Calculated properties

- BaYSe2F [P4/mmm], -2% biaxial strain in the (001) plane: GW (G0W0 from r2SCAN) calculated bandgap energy 2.9 eV
- Pt [R-3m]: optB88-vdW calculated bandgap energy 0.0 eV; vs measured: Pt (Fm-3m): band gap 0 eV (a metal, no gap)
- KLi2SbSe3S [Cm]: PBEsol calculated bandgap energy 1.3 eV
- Mg2PbSnSe4 [Pmm2]: SCAN+rVV10 calculated bandgap energy 0.9 eV
- ZnAl2SnN4 [I-4]: LDA average volume per atom 11 Å3/atom
- Cr3C [Immm]: r2SCAN ρ_calc 6.859 g cm⁻³, mean nearest-neighbour distance 1.927 Å, unit cell dimension a 2.681 Å, cell length b 3.931 Å, c-axis lattice parameter 7.720 Å, average of the 2 shortest interatomic distances from the Cr site 1.931 Å
- Li5PS [P4/mmm], [001] axis strained uniaxially by +0.8%: r2SCAN+D3(BJ)-ATM softest optical mode frequency at q = 0 (negative if unstable) 173.5 cm^-1, ⟨ε∞⟩ 5.192, direction-averaged n(0) 2.279, signed birefringence (nε − nω) -0.011
- Ca4PCl5 [C2/m], [100] axis strained uniaxially by -1%: DD-PBE0 calculated bandgap energy 3.9 eV